First-principles data

Q: What does r2SCAN+SOC give for NbW3Mo2 in Imma (remark: doubtful: it includes the strain energy of another functional's geometry)?
A: The formation energy from the elements is -0.1 eV/atom.

Task: estimate the HSEsol result for Oᵢ⁰ in BaZnGa₂Al in I-4m2, no. 119 (25-site supercell).
Answer: DOS near EF (about ±0.4 eV) 0.288 states/eV per atom

Task: estimate the hybrid DFT (HSE06) result for MnP-type NiSi in Pnma.
Answer: DOS near EF (about ±0.2 eV) 0.180 states/eV per atom

Q: What does hybrid DFT (HSE06) give for a slab model of the (101) surface of Mg₂Y₃Sc (film thickness ca. 14 Å, Miller indices {301} in the underlying tetragonal lattice, In substitution at the outermost Mg positions)?
A: The calculated band-gap energy is 0.0 eV.

Task: estimate the PBEsol+D3(BJ) result for ordered Al₀.₅Ga₀.₅GeSe in P2/m, no. 10 (remark: doubtful: it includes the strain energy of another functional's geometry).
Answer: formation energy referenced to the R-3m phases of GaGeSe and AlGeSe -2.908 meV per atom

Task: estimate the hybrid DFT (HSE06) result for the ScPdSi(001) surface in Pnma, no. 62 (film 7.5 angstroms in thickness).
Answer: calculated band-gap energy 0.0 eV
In the lab, bulk ScPdSi (Pnma) shows a band gap of 0 eV (a metal, no gap).

Task: estimate the DFT (r2SCAN) result for Ca_{Zn}⁰ in Ca₂ZnO₃ in Immm, no. 71 (supercell size: 30 atoms, reference: pure elements).
Answer: energy of formation -3.4 eV

Task: estimate the DFT (r2SCAN) result for Ru_{Fe} (6-fold site) in Fe₃O₄ in I4₁/amd, no. 141 (on 1 of 12 sublattice sites).
Answer: substitution energy E_sub 1.4 eV

Q: What does DFT-PBEsol give for a neutral N vacancy (next to 1 B) in Al3BN2P2 in P3m1 (32-atom cell)?
A: The DOS near EF (about ±0.4 eV) is 0.152 states/eV per atom.

Task: estimate the r2SCAN+SOC result for Hf₃Ru₃Ge₂Si in P-62m, no. 189.
Answer: DOS near EF (about ±0.4 eV) 0.401 states/eV per atom

Q: What does rev-vdW-DF2 give for a sheet of BaSeS in Cmcm (3 layers)?
A: The ionisation energy is 4.7 eV.

Q: What does rev-vdW-DF2 give for Au_{Ti} in 1T-TiSe₂ (on 1 of 9 sublattice sites)?
A: The DOS near EF (about ±0.4 eV) is 0.432 states/eV per atom.